With PET-OMat-S (machine-learned potential), we obtain for a substitutional Ag impurity at the Ni site in Ni2CoRuSi8 (Cmmm) (1 in 4) a ΔE_sub of 2.7 eV.

With PBE0@PBE, we obtain for the (010) face of SnSiO4 (Cmmm) (6.4 Å film) a calculated energy gap of 4.2 eV.

With r2SCAN+rVV10, we obtain for the (010) surface of VWSi4 (Cmmm) (11.7 Å film) a DOS near EF (about ±0.2 eV) of 0.538 states/eV per atom.

Calculations on Ti2ZrHfGe2Si6 (C2) with r²SCAN yield an average distance between Hf and its 10 nearest neighbours of 2.773 Å and an average distance between Zr and its 10 nearest neighbours of 2.787 Å.

Calculations on a (110) slab of Au2La (about 8 Å thick) with GGA-PBE yield a calculated energy gap of 0.0 eV.

Calculations on the (100) face of tetragonal ZrO2 (7.2 Å film) with PBE0@PBE yield an EA of 1.4 eV. In experiments on ZrO2 (phase not stated), the electron affinity is 2.4 eV.

Calculations on a substitutional Se impurity at the As site in B6As (R-3m) (1 in 4) with GGA-PBEsol yield a calculated largest energy gap near the Fermi level of 1.929 eV and a calculated HOMO-LUMO gap of 0.000 eV. As measured, undoped B6As (R-3m) has a band gap of 3.47 eV.

Calculations on Ta2VN3 (P-6) with LDA yield a DOS near EF (about ±0.4 eV) of 0.282 states/eV per atom.

Calculations on Ni2SbPS6 (P31m) with rev-vdW-DF2 yield a largest local spin magnetic moment μ_spin of 0.552 Bohr magnetons.

With optB88-vdW, we obtain for an isolated sheet of Bi2Br5Cl (remark: doubtful: it includes the strain energy of another functional's geometry) an E_mix (reference: BiBr3 and BiCl3 sheets of the same type) of 1.473 meV/atom.

Calculations on β-Si3N4 (P63/m) with PBE0@PBE yield a calculated energy gap of 6.4 eV. In experiments on Si3N4 (c (cubic), Fd-3m), the band gap is 4.8 eV.

Calculations on M'-TaGdO4 with GGA-PBEsol yield a largest local spin magnetic moment μ_spin of 6.784 Bohr magnetons.

Calculations on a neutral Ta vacancy in SnTaS2 (P63/mmc) (32-atom cell) with GGA-PBEsol yield a DOS near EF (about ±0.4 eV) of 0.408 states/eV per atom.

With PBE0, we obtain for As substituting for Se (site 1 of 2) in epsilon-InSe (P-6m2) (6.25% As) (remark: doubtful: the run may have ended in a false, metastable or unconverged electronic or spin state) a calculated largest energy gap near the Fermi level of 0.554 eV, a calculated HOMO-LUMO gap of 0.000 eV, a total magnetization of the cell of 0.500 Bohr magnetons and a largest local spin magnetic moment μ_spin of 0.113 Bohr magnetons. In the lab, undoped InSe (P-6m2) shows a band gap of 1.31 eV (4 K, near-band-edge photoluminescence peak).

With GGA-PBE, we obtain for Ta at a substitutional site in body-centered cubic V (1 in 32) a lattice parameter a of 3.008 Å, a mean distance between the dopant and its 8 nearest neighbours of 2.670 Å and a change in average atomic volume of 1.178 %.

Calculations on Ag (Fm-3m) with GGA-PBE yield a lattice parameter a of 4.146 Å. Experiment gives it a = 4.09 Å (fcc).

Calculations on Zn substituting for Al in NbAl12 (Im-3) (1 in 24) with TPSS yield a DOS near EF (about ±0.4 eV) of 0.486 states/eV per atom.

With GGA-PBE, we obtain for a substitutional Ge impurity at the Sn site (3-fold site) in Sn2PbAu2Mg (R3m) (25% Ge) a DOS near EF (about ±0.4 eV) of 0.376 states/eV per atom.

With GGA-PBEsol, we obtain for Zn4S2SeTe (Pm) a hole effective mass (harmonic mean over directions) of 0.274 mₑ.

With r²SCAN, we obtain for a (110) slab of ZrSiO4 (about 9 Å thick, with Se for the outermost O) an EA of 4.0 eV.

With GGA-PBE, we obtain for the (100) face of CSi2 (Imm2) (6.4 Å film) an ionization potential (IP) of 5.2 eV.

Calculations on a neutral Mn vacancy in K6MnO4 (P63mc) (44-atom cell) with WC yield a total magnetization of the cell of 13 Bohr magnetons and a largest local spin magnetic moment μ_spin of 4.023 Bohr magnetons.

Calculations on a substitutional Fe impurity at the Ti site in Mo4W2TaTi (R-3m) (1 in 4) with LDA (remark: doubtful) yield a ΔE_sub of 1.4 eV.

Calculations on the (11-20) face of AlScYN3 (P3m1) (6.4 Å film) with HSE yield an ionization potential (IP) of 4.0 eV.

Calculations on the (110) face of AlN (F-43m) (9.3 Å film) with r²SCAN yield an ionization potential (IP) of 5.9 eV. Experimentally, AlN (P63mc) has an ionisation energy of 9.5 eV (air-exposed epitaxial film, unchanged after sputter and anneal, synchrotron ARUPS).

Calculations on an isolated sheet of SnTiSe4 (P2/m) (2 layers) with optB88-vdW (remark: doubtful: the cells may differ in a second way, such as a distortion that only some of them made, so their differences needn't come from the stated change) yield a DOS near EF (about ±0.2 eV) of 0.255 states/eV per atom.

Calculations on a neutral S vacancy in TiZrS2Se2 (P-3m1) (24-atom cell) with PBE+D3(BJ) (remark: doubtful) yield a DOS near EF (about ±0.4 eV) of 0.464 states/eV per atom.

Calculations on the (001) face of rock-salt ScC (Fm-3m) (18.5 Å film) with rVV10 yield a specific surface energy of 1.6 J/m^2.

With HSE06@PBE, we obtain for ZrHfO4 (I41/a) a calculated minimum direct band gap of 6.279 eV.

Calculations on the (010) surface of PtNiSi2 (Pmc21) (5.9 Å film) with GGA-PBE yield a DOS near EF (about ±0.2 eV) of 0.636 states/eV per atom.

Calculations on the (010) face of Ga2AsCl (Pmn21) (8.4 Å film) with r2SCAN+D3(BJ) (remark: doubtful: the cell's symmetry or starting geometry may have kept it from a lower structure) yield a work function Φ of 5.6 eV.

With GGA-PBE, we obtain for Co2SiGe (P4/mmm) a DOS near EF (about ±0.4 eV) of 0.638 states/eV per atom, a near-EF spin polarization of -35.21 % and a largest local spin magnetic moment μ_spin of 0.640 Bohr magnetons.